Formula	Space group	System	Method	Calculated band gap [eV]	lab value
NbF4	I4/mmm	+1% uniaxial strain along [100]	HSE06	0.00	-
ordered Cd0.5Zn0.5SnO3	R3, No. 146	-	HSE06	3.08	-
FeSn	Cmmm	-	r2SCAN	0.00	FeSn (P6/mmm): band gap = 0 eV (metallic, no gap)
Ta2NbV3	R-3m, No. 166	-	LDA	0.00	-
Ag2CuSbS4	I-4	on the lattice of Ag2CuAsS4	HSE12	1.56	-
ordered Zn0.25Cd0.75Te0.75Se0.25	R3m, No. 160	-	r2SCAN+D3(BJ)	1.16	-
YWN3	P21/m, No. 11	-	r2SCAN	1.69	-
ZrPdCuSn	F-43m, No. 216	-	HSE06	0.00	-
rhombohedral BiFeO3	-	+2% isotropic strain within the (10-10) plane	MS-B86bl	1.64	-
SrLa2O4	Fd-3m, No. 227	-	HSE06	5.14	-
MgZn4HgO6	C2, No. 5	-	PBEsol+D3(BJ)	0.20	-
V5WN6	P-62m, No. 189	-	HSE06	0.00	-
Ta2VCo	Immm, No. 71	-	PBEsol+DMFT	0.00	-
Pb5SnS4Se2	P-3m1, No. 164	-	HSE06	0.59	-
ordered Mg0.5Zn0.5O	P-6m2, No. 187	-	HSE06	2.95	Mg0.5Zn0.5O (alloy, P63mc): band gap = 4.5 eV (film)
Ti2CGe MAX phase	P63/mmc, No. 194	+0.5% isotropic strain within the (10-10) plane	HSE06	0.00	unstrained Ti2CGe (P63/mmc): band gap = 0 eV (a metal, no gap)
Cs2CaBr2I2	I4/mmm	-	HISS+SOC	5.24	-
GeSn2SiO8	Cmm2	on the lattice of HfSn2SiO8	HSE06	2.55	-
Cu2CdSnS2Se2	C2, No. 5	+1.5% isotropic strain within the (001) plane	HSE06	0.89	-
AgCd2InS4	I-42m, No. 121	-4.5% isotropic strain within the (001) plane	LDA (VWN)	0.43	-
ScIrCoAl	F-43m	-	PBEsol	0.00	-
Ba3Sn2O7	Cmmm, No. 65	-	r2SCAN	2.52	-
Pt5PdGe2Si	Amm2, No. 38	-	HSE06	0.00	-
ordered MgS0.4Te0.6	I-4m2, No. 119	-	HSE06	3.12	-
Fe3GaSi2	P6/mmm, No. 191	-1.6% isotropic strain within the (0001) plane	HSE06	0.00	-
Sc3Ru2Ir	P4/mmm, No. 123	in the Sc3Ru2Ni lattice	HSE06	0.00	-
Al2SiGeP2	Cm	-	DSH+SOC	1.49	-
idealized high-cristobalite GaPO4	-	-	TM	4.51	GaPO4 (P3121): band gap = 7.1 eV
BAl4As4Sb	I-4m2	-	DD-PBE0	0.87	-
LaGaAl	P-6m2, No. 187	-	HSE06	0.00	-
Sr2Au3Ga	Pmm2, No. 25	-	PBEsol	0.00	-
GaAl2P3	C222, No. 21	-	mBJ	2.44	-